Simulation summary

When Li6TeO6 (R-3) is calculated with r²SCAN, the mean atomic volume is 8.8 A^3/atom. Experimentally, Li6TeO6 (R-3) has a volume of 9.69 Å³/atom (diffraction).
We ran MS-B86bl on Nb2B (R3m, No. 160) and found that its density of states within about 0.2 eV of the Fermi energy is 0.735 states/eV per atom.
We ran PET-OMat-S (machine-learned potential) on B4As3P (P-43m) and found that its bulk modulus K is 134 GPa.
When Si3C (Imm2) (-1.5% biaxial strain in the (001) plane) is calculated with HSE, the density of states within about 0.2 eV of the Fermi energy is 0.067 states/eV per atom, the strain energy is 5.775 meV per atom and the avg. in-plane stress (+ = tension) is -4.217 GPa.